DFT results

## rhombohedral ordered Na₀.₅Li₀.₅NbO₃ (space group R3), (112̄0)-plane biaxial strain: -1.6%
PET-OMAD-S+D3(BJ) (machine-learned potential) results
volume: 10.9 Å³ per atom

## rock-salt potassium fluoride
SevenNet-0 (machine-learned potential) results
volume: 19.9 Å³ per atom
observed: volume 19.11 Å³/atom (diffraction)

## SnGe (space group P63/mmc)
PBEsol results
volume: 23.7 Å³ per atom

## TaSi5C3Ge3 (space group Pm)
PET-OMat-S (machine-learned potential) results
volume: 14.9 Å³ per atom

## orthorhombic P₂TeO₈ (space group Pnnm), (001)-plane biaxial strain: +1.5%
PET-OMAD-S (machine-learned potential) results
volume: 13.1 Å³ per atom

## monoclinic Si₆C₅Ge (space group Cm), at p = 12 GPa
PBE results
volume: 11.3 Å³ per atom

## tetragonal Ni₂HfSi₂ (space group I4/mmm), (001)-plane biaxial strain: -2.4%
PBE results
volume: 13.3 Å³ per atom

## tetragonal SnTi₂BaS₆ (space group P4/mmm)
PET-OMat-S (machine-learned potential) results
volume: 22.1 Å³ per atom

## orthorhombic AuInO (space group Cmme), at p = 6 GPa
PBE+D3(BJ) results
volume: 18.0 Å³ per atom

## Ruddlesden-Popper strontium orthostannate (space group I4/mmm), (110)-plane biaxial strain: -1.6%
PBEsol results
volume: 14.5 Å³ per atom

## orthorhombic InSb (indium(III) antimonide) (space group Cmcm)
PET-MAD-S 1.6 (machine-learned potential) results
volume: 28.5 Å³ per atom
observed: InSb (F-43m): volume 33.98 Å³/atom (diffraction)

## rhombohedral ordered CdSe₀.₅Te₀.₅ (space group R3̄m), +1.2% strain applied along the [0001] axis
PET-OMAD-S (machine-learned potential) results
volume: 24.7 Å³ per atom

## monoclinic ordered PdSi₀.₂₅Ge₀.₇₅ (space group Pm)
PBEsol results
volume: 15.5 Å³ per atom

## HfZr3O8 (space group Pmm2)
PBEsol results
volume: 20.9 Å³ per atom

## trigonal Sc₃YIn₄N₈ (space group P3m1), (112̄0)-plane biaxial strain: -1%
PBEsol results
volume: 15.0 Å³ per atom

## trigonal ordered Cd₀.₂₅Zn₀.₇₅Te (space group P3m1)
PET-MAD-S 1.6 (machine-learned potential) results
volume: 30.1 Å³ per atom

## orthorhombic Si₂CO₆ (space group C222)
LDA results
volume: 11.3 Å³ per atom

## orthorhombic ordered NbAs₀.₅P₀.₅ (space group Imm2)
LDA results
volume: 16.0 Å³ per atom

## rhombohedral ordered Al₀.₆Ga₀.₄P₀.₆As₀.₄ (space group R3m)
PET-OMat-S (machine-learned potential) results
volume: 21.9 Å³ per atom

## cubic InCd₃ (space group Pm3̄m)
rev-vdW-DF2 results
volume: 22.8 Å³ per atom

## rhombohedral MgCa₃LiB₃N₆ (space group R3̄m)
BLYP results
volume: 12.7 Å³ per atom

## tetragonal Sn₂Cd₃Se₂Te₃ (space group I4mm), at p = 2 GPa
PBE results
volume: 27.3 Å³ per atom

## orthorhombic CoSi (cobalt monosilicide) (space group Pnma)
LDA results
volume: 11.1 Å³ per atom

## MgCd3O4 (space group P3m1), +1% uniaxial strain along [0001]
AM05 results
volume: 15.4 Å³ per atom

## CoNiIn (space group P3m1)
SevenNet-0 (machine-learned potential) results
volume: 14.0 Å³ per atom

## trigonal GeTiO₄ (space group P3̄m1)
SevenNet-0 (machine-learned potential) results
volume: 23.1 Å³ per atom

## orthorhombic CoIrRuTa (space group Pmmm), at p = 7.5 GPa
PBE results
volume: 13.7 Å³ per atom

## tetragonal ordered PbS₀.₄Se₀.₄Te₀.₂ (space group I4̄m2)
SevenNet-l3i5 (machine-learned potential) results
volume: 41.0 Å³ per atom

## B2 AgMg (space group Pm3̄m)
r²SCAN results
volume: 18.0 Å³ per atom
observed: volume 18.16 Å³/atom (diffraction)

## rock-salt scandium mononitride, (001)-plane biaxial strain: -0.75%
PET-MAD-S 1.6 (machine-learned potential) results
volume: 11.1 Å³ per atom
observed: unstrained ScN (Fm-3m): volume 10.94 Å³/atom (diffraction)

## NbWS4 (space group P-6m2), -1% biaxial strain in the (0001) plane
LDA results
volume: 17.3 Å³ per atom

## rhombohedral ordered Ge₀.₇₅Si₀.₂₅ (space group R3̄m)
PET-MAD-S 1.6 (machine-learned potential) results
volume: 22.2 Å³ per atom